ordered Mg0.75Zn0.25O (space group Pm-3m); HSE06; theoretical E_g 4.13 eV
1T-HfS2 (space group P-3m1); B3LYP; theoretical E_g 2.21 eV [experiment: band gap 2.06 eV (20 K, transmittance and thermoreflectance)]
ordered WGe0.5Si1.5 (space group Amm2), (100)-plane biaxial strain: +3%, cell clamped out of plane; PBE; theoretical E_g 0.00 eV
B1 KI, pressure: 2 GPa; HSE06@PBE; theoretical E_g 5.14 eV [experiment: KI (rocksalt, Fm-3m) at ambient pressure: band gap 6.0 eV]
InAlPAs (space group R3m), (11-20) plane strained biaxially by +1.6%; HSEsol; theoretical E_g 1.46 eV
Rb4PCl (space group P-6m2); LDA (VWN); theoretical E_g 0.00 eV
VNbTaN3 (space group P-6), (0001) plane strained biaxially by -3%; PBE; theoretical E_g 0.00 eV
ZrAg2BaTe4 (space group Cmm2); AM05; theoretical E_g 1.30 eV
beta-quartz SiO2, (10-10) plane strained biaxially by +0.75%; HSE06@PBE; theoretical E_g 7.41 eV [experiment: unstrained SiO2 (phase not stated): band gap 9.0 eV (indirect)]
In6AsSb5 (space group P3m1); PBE; theoretical E_g 0.00 eV
rock-salt InN (space group Fm-3m), +1.5% biaxial strain in the (001) plane; LDA; theoretical E_g 0.00 eV [experiment: unstrained InN (P63mc): band gap 0.68 eV (300 K, direct)]
SnRu2SeS2 (space group Pc), (010) plane strained biaxially by +2%; LAK (remark: doubtful: so small a gap may close between the k-points); theoretical E_g 0.05 eV
cubic antiperovskite Li3OCl, (111) plane strained biaxially by +0.75%; GW (G0W0 from PBE); theoretical E_g 7.15 eV
Hf3TiO8 (space group P-43m); HSE06; theoretical E_g 5.03 eV
Pb2ZrTiO6 (space group I4mm), -2.4% biaxial strain in the (001) plane; HSE06; theoretical E_g 3.42 eV
AlGa3P2Sb2 (space group Amm2); GW (G0W0 from PBE); theoretical E_g 0.73 eV